Calculated properties

Calculations on a SrSnP(100) slab (P4/nmm) (4.3 Å thick film) with revPBE yield a density of states within about 0.2 eV of the Fermi energy of 0.338 states/eV per atom. Calculations on calcite-type iron borate with DFT (r2SCAN) (remark: not the ground state) yield an a-axis lattice constant of 4.645 Å and a unit-cell parameter c of 14.48 Å. Experiment gives FeBO3 (R-3c) a = 4.626, c = 14.496 Å (calcite structure). With DFT-PBEsol, we obtain for the (100) surface of B19 TiPt (Pmma) (11.4 Å film) a surface energy σ of 2.1 J/m2. With MACE-MPA-0 (machine-learned potential), we obtain for In₃Ga₂N₂As₃ (Cm) a K_0 of 68 GPa. Calculations on a BaMoS₃(101̄0) slab (P6₃/mmc) (11.5 Å thick film) with DFT-PBEsol yield a surface energy σ of 0.3 J/m2. With DFT-PBEsol, we obtain for Ta substituting for Hf (next to 2 C and 4 N) in Hf2CN (P-1) (1 in 16) a substitution energy of 1.5 eV. Calculations on a neutral Al interstitial in Al3BN4 (Cmc21) (32-atom cell) with hybrid DFT (HSE06) yield a calculated largest E_g near the Fermi energy of 1.583 eV, a calculated E_LUMO − E_HOMO of 1.313 eV, a total magnetization of the cell of 1 μ_B and a largest on-site spin moment of 0.155 μ_B. With DFT (LDA), we obtain for In2SiGeO7 (Cm) a formation energy of -2.3 eV/atom. Calculations on Cs₂Ag₄Cl₄IBr (Pm) with DFT-PBEsol (remark: doubtful) yield a direction-averaged hole mass m_h (harmonic mean) of 1.987 m₀. Calculations on the P_{Se} defect (6-fold site) in Ba₂Bi₂O₂Se₃ (C2/m) (1/9 substitution) with DFT-PBEsol yield a substitution energy of 2.3 eV. With LAK, we obtain for a neutral N vacancy (next to 1 Ge and 2 Si) in GeSi5N8 (I-4) (28-atom cell, from the pure elements) (remark: doubtful: it includes the strain energy of another functional's geometry) a defect formation enthalpy ΔH_f of 4.5 eV. Calculations on ordered Hf₀.₅Zr₀.₅W₂ (F4̄3m) with DFT-PBE yield a density of states within about 0.4 eV of the Fermi energy of 0.480 states/eV per atom. Calculations on Se substituting for Cl in CaCl2 (R-3m) (1 in 32) with PBE+D3(BJ) yield a total magnetization of the cell of 1 μ_B and a largest on-site spin moment of 0.607 μ_B. With DFT (r2SCAN), we obtain for lead sulfide (P6₃mc) an a-axis lattice constant of 4.113 Å, a unit-cell parameter c of 7.582 Å, a theoretical density of 7.155 g/cm³, a mean NN distance of 2.836 Å and a separation of the closest pair of atoms of 2.836 Å. In the lab, PbS (galena, Fm-3m) shows a density of 7.4 g/cm³. Calculations on a sheet of alpha-GeSe (Pnma) (2 layers) with HSE06@PBE yield a calculated E_g (direct) of 1.499 eV. When GeSe (Pnma) is measured, the smallest direct gap is 1.52 eV (nanostructure, 4 layers, diffuse reflectance). With DFT (LDA), we obtain for the (001) surface of ZrTa2C3 (I4/mmm) (13.5 Å film) a density of states within about 0.2 eV of the Fermi energy of 0.338 states/eV per atom. With DFT (r2SCAN), we obtain for the Ga_{Al} defect (next to 4 Cu and 4 Ir) in IrCoCuAl₃ (P4mm) (1/12 substitution) an a-axis lattice constant of 2.924 Å, a unit-cell parameter c of 8.859 Å, an average bond length at the dopant site (8 nearest neighbors) of 2.590 Å and a relative change in volume per atom of 0.187 %. With PET-MAD-S 1.6 (machine-learned potential), we obtain for a WMoC(112̄0) slab (P3m1) (7.6 Å thick film) a surface energy σ of 3.4 J/m2. With vdW-DF-cx, we obtain for a sheet of LaOI (P4/nmm) (2 layers) a cleavage energy of 0.3 J/m2. Calculations on the Vac_{Hf}[0] defect in Hf₂ZrS₆ (P3̄m1) (supercell size: 36 atoms) with PBE+D3(BJ) (remark: doubtful: the moment doesn't fit the electron count, so bands are partly filled on this k-mesh) yield a total magnetization of the cell of 1.75 μ_B and a largest on-site spin moment of 0.174 μ_B. Calculations on an ordered Ge₀.₅Si₀.₅O₂(110) slab (I4₁md) (8.7 Å thick film) with optB88-vdW yield an electron affinity χ of 5.9 eV. With DFT-PBEsol, we obtain for ordered Zn₀.₂₅Cd₀.₇₅O (Pm3̄m) (remark: doubtful: the cell and its end members may not have kept one structure) a mixing energy relative to CdO and ZnO in the Fm3̄m structure of 69.78 meV per atom. With DFT-PBE, we obtain for Ti₃VO₈ (Cm) a formation energy of -2.9 eV/atom. Calculations on a zinc-blende gallium nitride(110) slab (8.0 Å thick film) with DFT (r2SCAN) yield a calculated E_g (direct) of 1.862 eV. In the lab, bulk GaN (zincblende, F-43m) shows a band gap of 3.3 eV (0 K, direct).